full-Heusler HfNi2Sn [Fm-3m] | N12 | density of states within about 0.2 eV of the Fermi level 0.488 states/eV per atom | mean Fermi velocity 4.086 10⁵ m/s | shear modulus (Hill average) 58.05 GPa | Young's modulus (Hill average) 156.0 GPa | elastic constant C11 218.1 GPa | elastic constant C12 140.5 GPa
tetragonal ordered Ta1.5Nb1.5In [I4mm, no. 107] | AM05 | density of states within about 0.2 eV of the Fermi level 0.594 states/eV per atom
monoclinic Fe2TaAl5Ti [Cm, no. 8] | PBEsol | density of states within about 0.2 eV of the Fermi level 0.651 states/eV per atom | spin polarisation near the Fermi level 9.70 % | largest spin moment on one atom 1.089 μB
tetragonal BiZnTi [I4/mmm, no. 139] | r2SCAN-L | density of states within about 0.2 eV of the Fermi level 0.625 states/eV per atom
NiAs-type TiTe [P63/mmc] | HSE06 | density of states within about 0.2 eV of the Fermi level 0.484 states/eV per atom | mean Fermi velocity 2.740 10⁵ m/s
orthorhombic Ga3CuAgNi3 [Pmm2, no. 25] | r2SCAN | density of states within about 0.2 eV of the Fermi level 0.465 states/eV per atom
monoclinic SnWSe4 [Cm, no. 8] | HSE06 | density of states within about 0.2 eV of the Fermi level 0.274 states/eV per atom
orthorhombic CoZrHf2 [Cmc21, no. 36], uniaxially strained by -1.6% along [100] | r2SCAN | density of states within about 0.2 eV of the Fermi level 1.137 states/eV per atom | energy relative to the unstrained cell 1.432 meV/atom | uniaxial stress, positive in tension -1.801 GPa
B8 AlP | LDA | density of states within about 0.2 eV of the Fermi level 0.170 states/eV per atom | mean Fermi velocity 6.167 10⁵ m/s
V4WIr5 [P4/mmm] | optB88-vdW | density of states within about 0.2 eV of the Fermi level 0.996 states/eV per atom
Au4Ga3Sb3 [P3m1] | HISS | density of states within about 0.2 eV of the Fermi level 0.287 states/eV per atom
rhombohedral InSc2S [R-3m, no. 166] | WC | density of states within about 0.2 eV of the Fermi level 0.521 states/eV per atom | mean Fermi velocity 3.840 10⁵ m/s
trigonal Mo4Cr2Ta3 [P-3m1, no. 164], uniaxially strained by +2.25% along [1-100] | r2SCAN | density of states within about 0.2 eV of the Fermi level 0.565 states/eV per atom | energy relative to the unstrained cell 4.901 meV/atom | uniaxial stress, positive in tension 4.266 GPa
orthorhombic Mn2FeSi2 [Immm, no. 71], constrained to the FeTi2Si2 lattice | TM | density of states within about 0.2 eV of the Fermi level 0.581 states/eV per atom | spin polarisation near the Fermi level -19.43 % | largest spin moment on one atom 3.126 μB
trigonal VHf2S2Se4 [P-3m1, no. 164], uniaxially strained by -1.6% along [0001] | r2SCAN+D3(BJ)+SOC | density of states within about 0.2 eV of the Fermi level 0.249 states/eV per atom | largest spin moment on one atom 1.455 μB | largest orbital moment on one atom, in size 0.035 μB
tetragonal Cu2RuAl2 [I4/mmm, no. 139], constrained to the Al2CoCu2 lattice | vdW-DF | density of states within about 0.2 eV of the Fermi level 0.280 states/eV per atom
tetragonal Al4Ta2Sc [I4/mmm, no. 139], constrained to the ScTa2Ga4 lattice | r2SCAN+D3(BJ)-ATM | density of states within about 0.2 eV of the Fermi level 0.348 states/eV per atom
orthorhombic InRbTe [Cmcm, no. 63] | r2SCAN | density of states within about 0.2 eV of the Fermi level 0.062 states/eV per atom
tetragonal InHf2Ge [P4/mmm, no. 123] | LDA | density of states within about 0.2 eV of the Fermi level 0.396 states/eV per atom | mean Fermi velocity 5.552 10⁵ m/s
α-Ta2C [P-3m1, no. 164], +3.38% shear, axes [1-100] and [0001] | LDA (remark: doubtful: the k-mesh, or the interpolation on it, may be too coarse) | density of states within about 0.2 eV of the Fermi level 0.264 states/eV per atom
HfTaSeTe3 [Pm], -1% biaxial strain in the (001) plane | HSE06 | density of states within about 0.2 eV of the Fermi level 0.381 states/eV per atom
V6MoMn [Cmmm] | OFR2 | density of states within about 0.2 eV of the Fermi level 1.129 states/eV per atom
hexagonal Cu5Au [P-62m, no. 189] | TM | density of states within about 0.2 eV of the Fermi level 0.313 states/eV per atom
tetragonal SnCo2Fe [P4/mmm, no. 123] | LDA (remark: doubtful: it relaxed to a cell whose proportions differ from the given one's by over 8%) | density of states within about 0.2 eV of the Fermi level 1.224 states/eV per atom | mean Fermi velocity 1.686 10⁵ m/s | spin polarisation near the Fermi level -74.48 % | largest spin moment on one atom 2.429 μB | magnetocrystalline anisotropy (positive for an easy axis) -0.011 meV/atom | magnetocrystalline anisotropy per volume (positive for an easy axis) -0.139 MJ/m³
cubic PbLa [Pm-3m, no. 221], constrained to the LaIn lattice | r2SCAN+rVV10 | density of states within about 0.2 eV of the Fermi level 1.309 states/eV per atom | mean Fermi velocity 4.186 10⁵ m/s
tetragonal NiLaSi [I41md, no. 109] | r2SCAN | density of states within about 0.2 eV of the Fermi level 0.737 states/eV per atom
rhombohedral Ag6Au [R-3m, no. 166], P = 2.5 GPa | r2SCAN | density of states within about 0.2 eV of the Fermi level 0.265 states/eV per atom
trigonal VS2 [P-3m1, no. 164] | LDA+SOC | density of states within about 0.2 eV of the Fermi level 0.717 states/eV per atom
tetragonal PdNb [P4/nmm, no. 129] | SCAN | density of states within about 0.2 eV of the Fermi level 0.683 states/eV per atom | mean Fermi velocity 4.120 10⁵ m/s
cubic OsTa3 [Pm-3n, no. 223] | mBEEF | density of states within about 0.2 eV of the Fermi level 0.561 states/eV per atom
cubic Pt6Ti2B [Fm-3m, no. 225] | AM05 | density of states within about 0.2 eV of the Fermi level 1.647 states/eV per atom | largest spin moment on one atom 0.000 μB
cubic GaMn3 [Fm-3m, no. 225], +1% equibiaxial strain in (111) | r2SCAN | density of states within about 0.2 eV of the Fermi level 0.590 states/eV per atom | mean Fermi velocity 4.015 10⁵ m/s | spin polarisation near the Fermi level -7.71 % | largest spin moment on one atom 3.715 μB; vs lab value: unstrained GaMn3 (I4/mmm): ordered moment 2 μB (powder, for Mn, neutron diffraction)